Calculated properties

Within HSE06, orthorhombic KCN in Pmmn is found to have a heat of formation of -0.28 eV/atom. In the lab, KCN (Fm-3m) shows a formation enthalpy of -113.5 kJ/mol (298 K). B2 YCu was studied in HSEsol, where its cell parameter a equals 3.449 Å. In experiments on it, a = 3.476 Å (CsCl type, 298 K). cubic KNbO3 was studied in PBE+D3, where its heat of formation equals -2.57 eV/atom. When KNbO3 (orthorhombic perovskite, Amm2) is measured, the formation enthalpy is -1336 kJ/mol (powder, 298 K, oxide melt solution calorimetry with thermochemical cycle). CoP3 in Im-3 was studied in rVV10, where its heat of formation equals -0.45 eV/atom. As measured, CoP3 (Im-3) has a formation enthalpy of -48.9 kcal/mol (298 K).